DFT-r2SCAN gives Sc3BSn (Pm-3m, cubic) (uniaxial [111] strain of +2%) an average volume per atom of 20.4 Å³ per atom. In experiments on unstrained Sc3BSn (Pm-3m), the volume is 19.10 Å³/atom (diffraction). DFT-PBEsol predicts that Ge2Sb2SeTe4 (Cm) (-0.8% biaxial strain in the (001) plane) has an average volume per atom of 28.5 Å³ per atom. DFT-PBE predicts that Nb2CN (C2/m, monoclinic) ([100] axis strained by +4.5%, remaining dimensions unchanged) has a density of states N(E) averaged over approximately EF ± 0.4 eV of 0.368 states/eV per atom, a strain energy of 31.81 meV/atom and a uniaxial stress (tension positive) of 18.55 GPa. SevenNet-0 (machine-learned potential) predicts that Fe2Co3Ni3 (R-3m, rhombohedral) has an average volume per atom of 10.9 Å³ per atom. DFT (LDA) gives NbReS4 (P-6m2, hexagonal) (P = 1.5 GPa) a density of states N(E) averaged over approximately EF ± 0.2 eV of 0.741 states/eV per atom. DFT-PBE predicts that NaBiSTe (Pmm2) has a density of states N(E) averaged over approximately EF ± 0.4 eV of 0.203 states/eV per atom. DFT-PBEsol gives In2PAs (I-42d) (+1.5% uniaxial strain along [001], other dimensions held) a strain energy of 1.613 meV/atom and a uniaxial stress (tension positive) of 1.247 GPa. r2SCAN+rVV10 gives VSnSe2S2 (P3m1, trigonal) (uniaxial [1-100] strain of -4.5%) a theoretical electronic band gap of 0.00 eV. HSE03 predicts that a sheet of SnHfS2Se2 has a CBM depth below vacuum of 6.12 eV. EAM (force field) predicts that TiW (Cmmm) (+3.6% shear strain between [010] and [100]) has a lowest q = 0 optical phonon frequency ν_opt (minus sign if imaginary) of 99.16 cm⁻¹. BLYP gives TiZn2 Laves phase (under biaxial strain of +3% in the (0001) plane) a strain energy of 15.75 meV/atom and a mean in-plane stress σ∥ (positive = tensile) of 5.087 GPa. GW (G0W0@PBE) gives ordered Ge0.25Si0.75O2 (P2/m, monoclinic) a theoretical minimum direct band gap of 6.552 eV. DFT (LDA) predicts that rock-salt HgTe (Fm-3m, cubic) (NaCl-type starting structure) (remark: doubtful: it includes the strain energy of another functional's geometry) has an energy per atom referenced to the P3121 structure of -6.99 meV/atom. SevenNet-l3i5+D3(BJ) (machine-learned potential) gives ordered PbTi0.5Zr0.5O3 (P4/mmm, tetragonal) a formation energy from the elements of -2.38 eV/atom. DFT (LDA) gives ordered Na0.5Li0.5AuSe (P4mm, tetragonal) a theoretical electronic band gap of 0.00 eV. DFT-PBEsol gives La2ScAlO6 (C2/m, monoclinic) (under biaxial strain of -1.5% in the (100) plane) a theoretical minimum direct band gap of 4.114 eV.